Formula; Symmetry; System; Theory; Volume [Å³/atom]; experiment
tetragonal MgCdS2; P4/mmm; P = 6 GPa; DFT-PBEsol; 17.6; -
Ti2Co3NiSiGe3; P1; -1% uniaxial strain along [100]; MACE-MPA-0 (machine-learned potential); 13.8; -
rhombohedral Pb4STe3; R-3m; -; DFT-PBEsol; 31.3; -
orthorhombic Sr4Ag3Ga; Pmm2; -; r2SCAN+SOC; 31.5; -
Al5P4Sb; R3m; -0.75% uniaxial strain along [0001]; DFT (r2SCAN); 22.0; -
hexagonal ScN; P-6m2; -; OFR2; 11.6; ScN (Fm-3m): volume = 10.94 Å³/atom (diffraction)
anatase-type ZrO2; I41/amd; -; DFT (LDA); 14.0; ZrO2 (P21/c): volume = 11.73 Å³/atom (298 K, diffraction)
trigonal Sn2PtS6; P-3m1; -; BEEF-vdW; 24.1; -